Simulation summary

NiSc in Pm-3m
functional: r²SCAN
volume: 15.6 Å³ per atom
experimental value: volume = 15.94 Å³/atom (diffraction)

Re1 S8 Ti1 W2 in P3m1, +2% strain applied along the [11-20] axis
functional: PBE+D3(BJ)
net moment: 0.03 μB per atom

Sb4Se3Te3, sheet, +4.5% biaxial strain in its plane
functional: HSE06@PBE
calculated band gap: 0.85 eV

vanadium monoboride (VB) in Fm-3m
functional: LDA
elastic constant C44: 109.8 GPa
Poisson's ratio (Hill average): 0.247
longitudinal speed of sound in a polycrystal: 9.280 km/s
transverse speed of sound in a polycrystal: 5.378 km/s
elastic Debye temperature: 843.5 K

Cr1 O3 V1 in R32, (0001)-plane biaxial strain: -1%
functional: GGA-PBE
largest spin moment on one atom: 2.519 μB
energy relative to the unstrained cell: 1.575 meV/atom
mean in-plane stress, positive in tension: -2.323 GPa

Al1 In1 O3 in R3, (0001)-plane biaxial strain: +2.25%
functional: LDA
remark: doubtful
hole mass (harmonic mean over directions): 2.931 m_e

ordered Hf0.5Ti0.5Se3, sheet
functional: GGA-PBEsol
mean distance to the nearest neighbour: 2.525 Å
height between the outermost atoms: 6.035 Å
lattice constant a: 3.590 Å
lattice constant b: 5.265 Å
mean distance from the Se site to its first shell of neighbours: 2.621 Å

Bi1 Cu6 Ga1 in P-6m2, (0001)-plane biaxial strain: -1%
functional: GGA-PBE
density of states within about 0.2 eV of the Fermi level: 0.310 states/eV per atom
mean in-plane stress, positive in tension: -0.755 GPa

CoNiAl2 in P21, -3% uniaxial strain along [100], other dimensions held
functional: r²SCAN
calculated band gap: 0.00 eV

Sc4Al3N7 in R-3m, -2% biaxial strain in the (0001) plane
functional: GGA-PBEsol
hole mass (harmonic mean over directions): 0.483 m_e
energy relative to the unstrained cell: 14.63 meV/atom
mean in-plane stress, positive in tension: -11.92 GPa

ordered W0.75Mo0.25S2 in P-6m2, (0001)-plane biaxial strain: -4.5%
functional: GFN1-xTB (tight binding)
energy relative to the unstrained cell: 53.83 meV/atom
mean in-plane stress, positive in tension: -12.15 GPa

wurtzite aluminum nitride, -0.5% strain applied along the [0001] axis
functional: GW (G0W0 from LDA)
calculated band gap: 5.85 eV
experimental value: unstrained AlN (adamantine, P63mc): band gap = 6.2 eV (300 K)